{"compound": "PuS", "space_group": "Pm-3m", "method": "DFT-r2SCAN", "magnetic moment [Bohr magnetons per atom]": 2.99}
{"compound": "LuTaN2O", "space_group": "P4mm", "system": "at 10 GPa", "method": "WC", "electron effective mass m* [mₑ]": 0.21}
{"compound": "CrPO4", "space_group": "Cmcm", "system": "at 15 GPa", "method": "DFT-r2SCAN", "volume [Å3/atom]": 9.4, "observed": "CrPO4 (Imma) at ambient pressure: volume 11.74 Å³/atom (diffraction)"}
{"compound": "C3H12BN", "space_group": "R3m", "system": "at 3 GPa", "method": "r2SCAN+D3(BJ)", "electron effective mass m* [mₑ]": 1.42}
{"compound": "CaGa2GeO6", "space_group": "R-3", "method": "DFT-PBEsol", "static dielectric constant κ": 11.0}
{"compound": "FePt3B4 (iron platinum boride)", "space_group": "Pmm2", "method": "PBEsol+DMFT", "largest screened d-shell local moment in the paramagnetic phase [μ_B]": 0.660, "largest instantaneous d-shell magnetic moment [μ_B]": 1.826, "mass enhancement m*/m": 1.640}
{"compound": "Ti4Ta4TeSe3", "space_group": "I4mm", "system": "on the lattice of Hf4Ta4TeSe3", "method": "HSE06+D3(BJ)", "density of electronic states g(E) within roughly 0.4 eV on either side of the Fermi level [states/eV per atom]": 0.479}
{"compound": "intermetallic Ti5MoFe6", "space_group": "Immm", "method": "SevenNet-l3i5 (machine-learned potential)", "bulk modulus B [GPa]": 184}
{"compound": "Na2CdSTe", "space_group": "P3m1", "method": "DFT-r2SCAN", "electron effective mass m* [mₑ]": 0.16}
{"compound": "Rb2LiAsF6", "space_group": "Fm-3m", "system": "-1.2% uniaxial strain along [001]", "method": "DFT-r2SCAN", "elastic strain energy [meV atom⁻¹]": 0.252, "uniaxial stress (+ tensile, − compressive) [GPa]": -0.470}
{"compound": "HfPdMn", "space_group": "I4mm", "method": "PET-OMat-S (machine-learned potential)", "remark": "not the ground state", "lowest optical phonon frequency at Γ (imaginary shown as negative) [1/cm]": 129.9}
{"compound": "TiS3", "space_group": "P21/m", "system": "+1.5% shear strain between [010] and [001]", "method": "GLLB-SC", "electron effective mass m* [mₑ]": 0.77}
{"compound": "Chevrel-phase Mo3Te4", "method": "DFT-PBEsol", "stiffness matrix element C44 [GPa]": 32.61, "νH": 0.326, "longitudinal wave velocity of the polycrystalline aggregate [km/s]": 2.926, "polycrystalline shear wave velocity [km/s]": 1.487, "Debye temperature from elastic constants [K]": 170.4}
{"compound": "CdInBiTe (cadmium indium bismuth telluride)", "space_group": "R3m", "system": "on the lattice of CdInSbTe", "method": "PBEsol0", "theoretical direct gap Eg,dir [eV]": 0.638}
{"compound": "Li2Al2SeS3", "space_group": "Amm2", "system": "P1 order with 50% unlike pairs", "method": "BLYP", "remark": "doubtful: it includes the strain energy of another functional's geometry", "heat of formation [eV per atom]": -1.28}
{"compound": "MoSiO2", "space_group": "P3m1", "system": "at 1 GPa", "method": "optB88-vdW", "density of electronic states g(E) within roughly 0.2 eV on either side of the Fermi level [states/eV per atom]": 0.312, "mean Fermi speed [10⁵ m/s]": 5.603}
{"compound": "BiGaSO6", "space_group": "P312", "method": "DFT-PBEsol", "lowest optical phonon frequency at Γ (imaginary shown as negative) [1/cm]": 91.36, "orientationally averaged electronic relative permittivity εr,∞": 5.200, "n∞ (orientational average)": 2.280, "extraordinary minus ordinary refractive index": 0.060}
{"compound": "MgMnF6 (magnesium manganese fluoride)", "space_group": "P312", "method": "DFT-PBEsol", "magnetic moment [Bohr magnetons per atom]": 0.38}
{"compound": "Li3RhO4 (lithium rhodium oxide)", "space_group": "I4/mmm", "method": "DFT-PBEsol", "density of electronic states g(E) within roughly 0.2 eV on either side of the Fermi level [states/eV per atom]": 0.560, "spin polarization ratio near the Fermi energy [%]": 77.32, "highest spin magnetic moment among all atomic sites [μ_B]": 0.750}
{"compound": "LiFeC2O6", "space_group": "R-3", "method": "DFT-r2SCAN", "remark": "not the ground state", "volume [Å3/atom]": 9.2}
{"compound": "InAlNAs", "space_group": "Pmm2", "method": "DFT-r2SCAN", "remark": "without LO-TO splitting", "highest phonon wavenumber at q = 0 (without LO–TO splitting) [1/cm]": 595}
{"compound": "Ge3Si5", "space_group": "Pmm2", "method": "PET-OMAD-S (machine-learned potential)", "heat of formation [eV per atom]": 0.01}
{"compound": "TiTaCo3Cu", "space_group": "R3m", "method": "DFT-r2SCAN", "volume [Å3/atom]": 12.4}
{"compound": "BaAgCrTe3", "space_group": "P21/m", "system": "spins ferromagnetic", "method": "DFT-HSE06", "hole effective mass (harmonic mean over directions) [mₑ]": 0.369, "highest spin magnetic moment among all atomic sites [μ_B]": 3.511}